Calculated properties

double perovskite RuNiLa2O6, Sb at the Ni position (Sb_{Ni}), 1 in 4 by HSE06 -> calculated widest gap in the density of states around EF 1.013 eV, M_tot per cell 11 Bohr magnetons, highest spin magnetic moment among all atomic sites 1.737 Bohr magnetons
monoclinic indium gallium aluminum arsenide (In3Ga2Al3As8) [No. 8], neutral vacant In site (Vac_{In}) (site 2 of 3), 48-atom cell by LDA -> calculated widest gap in the density of states around EF 0.233 eV, calculated E_LUMO − E_HOMO 0.000 eV
triclinic Ti2Al4Mg2SO11 [No. 1], far pair by optB88-vdW -> calculated widest gap in the density of states around EF 2.339 eV, calculated E_LUMO − E_HOMO 2.339 eV
monoclinic barium zinc oxide (Ba2ZnO3) [No. 15] by PBEsol+U -> calculated widest gap in the density of states around EF 3.039 eV, calculated E_LUMO − E_HOMO 3.039 eV
cubic francium lead fluoride (FrPbF3) [No. 221], Ge at the Pb position (Ge_{Pb}), 1 in 7 by r²SCAN -> calculated widest gap in the density of states around EF 2.924 eV, calculated E_LUMO − E_HOMO 2.924 eV
tetragonal HfGeO4 (hafnium germanate) [No. 125], neutral vacant O site (Vac_{O}), 48-atom cell by r2SCAN+D3(BJ) -> calculated widest gap in the density of states around EF 3.350 eV, calculated E_LUMO − E_HOMO 3.350 eV
monoclinic Al8P2As3Sb3 [No. 8] by r²SCAN -> calculated widest gap in the density of states around EF 1.140 eV, calculated E_LUMO − E_HOMO 1.140 eV
rhombohedral ScLaB2O6 [No. 148], Y at the La position (Y_{La}), 1 in 4 by HSE06 -> calculated widest gap in the density of states around EF 6.587 eV, calculated E_LUMO − E_HOMO 6.587 eV
trigonal zirconium titanium tin sulfide (ZrTi2SnS8) [No. 156] by HSE06+D3(BJ) -> calculated widest gap in the density of states around EF 1.153 eV, calculated E_LUMO − E_HOMO 1.153 eV
trigonal Zr2HfS4Se2 [No. 164], neutral S-on-Se antisite defect (S_{Se}), 36-atom cell by HISS+SOC -> calculated widest gap in the density of states around EF 1.482 eV, calculated E_LUMO − E_HOMO 1.482 eV
monoclinic indium gallium aluminum phosphide (In2GaAl3P6) [No. 5] by N12-SX -> calculated widest gap in the density of states around EF 2.441 eV, calculated E_LUMO − E_HOMO 2.441 eV
cubic Sr2AlNbO6 (strontium aluminum niobate) [No. 225], Na at the Sr position (Na_{Sr}), 7.14% Na by HSE06 (remark: doubtful: differences from other cells or methods may come from unequal k-meshes, smearings or other settings) -> calculated widest gap in the density of states around EF 4.510 eV
orthorhombic MgSiN2 [Pna21], Mo substituting for Si, 1 in 8 by TASK -> calculated widest gap in the density of states around EF 2.247 eV, calculated E_LUMO − E_HOMO 1.587 eV [experiment: undoped MgSiN2 (wurtzite-type superstructure, orthorhombic, Pna21): band gap = 5.6 eV (powder, X-ray absorption and emission spectroscopy)]
CaBi2O6 [P42/mnm], Ti substituting for Bi, 1 in 8 by HSE06 (remark: doubtful: a missing or small moment may come from starting with too little spin, or none) -> calculated widest gap in the density of states around EF 1.095 eV, calculated E_LUMO − E_HOMO 0.000 eV
orthorhombic barium calcium zinc selenide (BaCa2ZnSe4) [No. 63], Lu at the Ba position (Lu_{Ba}), 25% Lu by CAM-B3LYP -> calculated widest gap in the density of states around EF 2.624 eV, calculated E_LUMO − E_HOMO 0.000 eV
rhombohedral ordered Ga0.625Al0.375N [No. 160], O at the N position (O_{N}) (site 3 of 8), 4.17% O by PBEsol -> calculated widest gap in the density of states around EF 1.590 eV, calculated E_LUMO − E_HOMO 0.000 eV